Calculated properties

NbPt3 (space group P63/mmc) by SCAN -> formation energy -0.81 eV atom⁻¹
Ag₂Pt₃Zn (space group P4/mmm) by PBEsol -> formation energy -0.17 eV atom⁻¹
Al₃CoIr₂ (space group P4/mmm) by MS0 -> formation energy -0.94 eV atom⁻¹
AlPd₂Pt (space group I4/mcm) by BEEF-vdW -> formation energy -0.64 eV atom⁻¹
Li3SbSe3S (space group Cm) by HSE06 -> formation energy -0.89 eV atom⁻¹
Br₃KSn (space group R3c) by PBEsol -> formation energy -1.30 eV atom⁻¹
AlBIn₄Ir₄ (space group C2/m) by r2SCAN -> formation energy -0.40 eV atom⁻¹
Ag₂Al₂SSe₃ (space group C2) by SCAN (remark: doubtful: it includes the strain energy of another functional's geometry) -> formation energy -0.76 eV atom⁻¹
In3PBi2 (space group P3m1) by PBEsol -> formation energy 0.04 eV atom⁻¹
AsP₂SbSi₂Zn₂ (space group C2) by SCAN (remark: doubtful: it includes the strain energy of another functional's geometry) -> formation energy -0.19 eV atom⁻¹
Cu2InAlSeS3 (space group P1) by r2SCAN -> formation energy -0.78 eV atom⁻¹
Hf₂In₃Mg₆Zr (space group C2/m) by OFR2 -> formation energy -0.16 eV atom⁻¹
K₄NiP₂S₈ (space group P1̄) by r2SCAN -> formation energy -1.01 eV atom⁻¹
As₄BIn₄Sb (space group R3m) by HSE06 -> formation energy -0.01 eV atom⁻¹
LaP₂Zn₂ (space group I4/mmm) by PET-OMat-S (machine-learned potential) -> formation energy -0.66 eV atom⁻¹
Mo₃Nb₅ (space group P4/mmm) by mBEEF -> formation energy -0.12 eV atom⁻¹
Li3SbSeS3 (space group Cm) by vdW-DF3-opt2 -> formation energy -0.91 eV atom⁻¹
Ti3NbSi2 (space group Cmmm) by PBEsol -> formation energy -0.61 eV atom⁻¹
GaInS₃ (space group P6₃/mmc) by r2SCAN -> formation energy -0.67 eV atom⁻¹
BBrCd₂ClO₃Tl (space group R3) by MACE-MPA-0 (machine-learned potential) -> formation energy -1.57 eV atom⁻¹
Ti2WNi (space group P4/mmm) by RPA@r2SCAN -> formation energy -0.15 eV atom⁻¹
Br₃CsF₆Rb₂ (space group C2/m) by r2SCAN -> formation energy -1.92 eV atom⁻¹
B₂CaO₄ (space group Cccm) by r2SCAN+D3(BJ) -> formation energy -2.86 eV atom⁻¹; vs expt.: B2CaO4 (Pbcn): formation enthalpy -2030.9 kJ/mol, or -3.007 eV/atom (single crystal, 298 K)
AlCuPtRu (space group P4₂/mmc) by r2SCAN (remark: doubtful) -> formation energy -0.45 eV atom⁻¹
H₂KPtRb (space group R3m) by RPA@r2SCAN -> formation energy -0.32 eV atom⁻¹
O₄PbSr₂ (space group I4/mmm) by SevenNet-l3i5 (machine-learned potential) -> formation energy -1.97 eV atom⁻¹; vs expt.: O4PbSr2 (Pbam): formation enthalpy -1565 kJ/mol (powder, 298.15 K, isoperibol solution calorimetry in 6M HCl)
GeSi₆Sn (space group Cm) by r2SCAN -> formation energy 0.08 eV atom⁻¹
MgCd3STe3 (space group Pm) by MACE-MPA-0 (machine-learned potential) -> formation energy -0.62 eV atom⁻¹
AuCuIn (space group Imma) by HSE06 -> formation energy -0.09 eV atom⁻¹
CdPbP2 (space group I-42d) by PET-OMAD-S (machine-learned potential) -> formation energy 0.15 eV atom⁻¹
Hf₂N₂NbTi (space group Amm2) by r2SCAN+D3(BJ) -> formation energy -1.33 eV atom⁻¹
SrCu2Te2 (space group I4/mmm) by PET-MAD-S 1.6 (machine-learned potential) -> formation energy -0.75 eV atom⁻¹